Ti-Ta-Mn compound TiTaMn (space group I4mm), (100) face, 10.6-Å-thick slab / BEEF-vdW / density of states N(E) averaged over approximately E_F ± 0.2 eV 0.894 states/eV per atom / spin polarisation of the electronic states near the Fermi level 12.07 % / maximum local spin moment 3.689 Bohr magnetons
Ca3SiO (space group Imma), C substituting for Si, 1 in 6 / PBEsol0 / calculated largest eigenvalue gap in the neighborhood of the Fermi level 1.644 eV / calculated gap between the highest occupied and lowest unoccupied levels 1.644 eV; vs experiment: undoped Ca3SiO (Imma): band gap 0.87 eV (powder, diffuse reflectance)
scandium nickel bromide (Sc7NiBr12) (space group R-3) / DFT-r2SCAN / maximum local spin moment 0.564 Bohr magnetons
Zr-Pd-Zn compound Zr3PdZn2 (space group P4/mmm), (110) face, 9.4-Å-thick slab / DFT-HSE06 / density of states N(E) averaged over approximately E_F ± 0.2 eV 0.806 states/eV per atom
KRuTeO6 (space group P312) / DFT-r2SCAN (remark: not the ground state) / calculated E_g 0.54 eV
Sr-Au-Al compound Sr2AuAl7 (space group P4mm), gallium atom occupying an aluminum lattice site (site 1 of 5), substitution level 1/28 / DFT-r2SCAN / a-axis lattice constant 4.347 Å / cell length c 11.45 Å / avg. dopant–NN distance (5 neighbors) 2.675 Å / ΔV_atom/V_atom -0.224 %
Mg-Cd-Ta-Pd compound Mg3CdTa2Pd18 (space group I4mm) / MACE-MPA-0 (machine-learned potential) / V/N 15.9 Å3/atom
Ti-W-Mo-Co compound TiWMo2Co12 (space group P-6m2), rhenium atom occupying a molybdenum lattice site, substitution level 1/6 / OFR2 (remark: doubtful: it includes the strain energy of another functional's geometry) / substitutional energy 0.08 eV